Computed values

Within rev-vdW-DF2, Hf₃PtSe₈ (P1, #1) (biaxially strained by -2% in the (001) plane) (remark: doubtful: the gap is so narrow that the bands may be crossed or inverted) is found to have a calculated direct band gap of 0.273 eV. Within DFT-PBEsol, Zr4N3 (R3m) (+1.6% biaxial strain in the (0001) plane, other dimensions held) is found to have a calculated band-gap energy of 0.00 eV. Au₇Ni₂Sn₂Sb (P3̄m1, #164) (at 12 GPa) was studied in DFT-PBEsol, where its D(E) averaged from about 0.4 eV below to about 0.4 eV above E_F equals 0.385 states/eV per atom. Within MACE-MPA-0 (machine-learned potential), SrZnSi (P-6m2) (on the lattice of LaZnSi) is found to have a bulk modulus B of 62 GPa. Experimentally, Co2B (I4/mcm) has a volume of 8.85 Å³/atom (diffraction). Within DFT (r2SCAN), dicobalt boride (Fddd, #70) is found to have a V/N of 8.6 A^3/atom. Within rVV10, GeBi₂Te₄ (R3̄m, #166) (uniaxial strain ∥ [112̄0]: -3.6%) (remark: doubtful) is found to have an electron effective mass of 0.12 m_0. Within GLLB-SC, Mg2SeS (P-4m2) (-3% uniaxial strain along [100], other dimensions held) (remark: doubtful) is found to have a hole eff. mass (directional harmonic avg.) of 0.703 m_0. Within SOGGA, CuNb2Sb3 (P-4m2) is found to have a V/N of 19.1 A^3/atom. Within DFT (LDA), Sc₃InAlN₅ (R3m, #160) is found to have a calculated direct band gap of 1.530 eV. Within DFT-PBEsol, Cd₂Mg₄Se₃Te₃ (P3m1, #156) is found to have a formation energy per atom of -0.81 eV per atom. Li2CuCl3 (I4/mmm) was studied in MACE-MPA-0 (machine-learned potential), where its shear modulus (VRH average) equals 16.37 GPa, its aggregate Young's modulus Y (VRH) equals 42.95 GPa, its elastic stiffness constant C11 equals 60.08 GPa, its elastic stiffness constant C12 equals 19.80 GPa, its elastic stiffness constant C13 equals 30.69 GPa and its elastic stiffness constant C33 equals 61.42 GPa. NaGaTe₂ (P4̄m2, #115) was studied in HLE17, where its calculated band-gap energy equals 0.79 eV. TiTaMo5 (Fmm2) was studied in EAM (force field) (remark: without LO-TO splitting), where its top zone-centre optical mode equals 284 cm^-1. Within PET-OMat-S (machine-learned potential), SrPtCuZn (R3m, #160) is found to have a V/N of 22.1 A^3/atom. Experiment gives InP (F-43m) a shear modulus of 33 GPa and a Young's modulus of 89 GPa. Within DFT (LDA), rock-salt indium(III) phosphide is found to have a D(E) averaged from about 0.2 eV below to about 0.2 eV above E_F of 0.554 states/eV per atom, a ⟨v_F⟩ of 7.558 10⁵ m/s, a shear modulus (VRH average) of 43.32 GPa, an aggregate Young's modulus Y (VRH) of 112.0 GPa, an elastic stiffness constant C11 of 184.4 GPa and an elastic stiffness constant C12 of 42.37 GPa. K3TeO3F3 (R3) (-3% biaxial strain in the (0001) plane) was studied in MS2, where its calculated band-gap energy equals 3.47 eV.